Computed values

Compound  Space group  System  expt.  Method  Remark  Result
Ti8Si5Ge3  P2/m, No. 10  -  -  PBEsol  -  DOS near EF (about ±0.4 eV) 0.572 states/eV per atom
HfSSe  P2_1/m, No. 11  nanosheet, layer count 3  -  PBE+D3(BJ)  -  cleavage energy Ecl 0.42 J/m^2
Al4ZrBaSi2Ge2  P2/m, No. 10  -  -  PBE  -  cell volume per atom 21.5 Å3/atom
Cu2Ni(100) slab  C2/m, No. 12  3.8 Å thin film  -  EAM (force field)  -  surface energy γ 2.48 J/m^2
Ta2W2Mo  Fmm2  (010) surface, 6.8 Å film  -  PET-MAD-S 1.6 (machine-learned potential)  -  surface energy γ 3.01 J/m^2
ditantalum pentoxide(010) slab  Pmmn, No. 59  13.0 Å thin film  bulk Ta2O5 (Amm2): band gap 4.0 eV (powder, diffuse reflectance)  HSE06@PBE  -  calculated Eg^dir 3.810 eV
HfAl2CdO6(11-20) slab  P-3m1, No. 164  6.8 Å thin film  -  HSE06@PBE  -  calculated bandgap energy 3.74 eV
TiGeSi  Fdd2  Al substituting for Si, 1 in 12  -  r2SCAN  doubtful: it includes the strain energy of another functional's geometry  energy of substitution 0.05 eV